Simulation summary

In experiments on Co0.25Pt0.75 (Pm-3m), the saturation moment per atom is 0.61 μB. CoPt3 in C2/m (spins up-down-up-down) was studied in SOGGA11, where its net magnetization equals 0.00 μB per atom. Within LDA (VWN), KFeO3 in Pm-3m (on the lattice of KOsO3) is found to have an electronic DOS in a window of about ±0.2 eV centered on the Fermi energy of 0.389 states/eV per atom, a spin polarization around the Fermi energy of -50.49 % and a maximum local spin moment of 2.633 μB.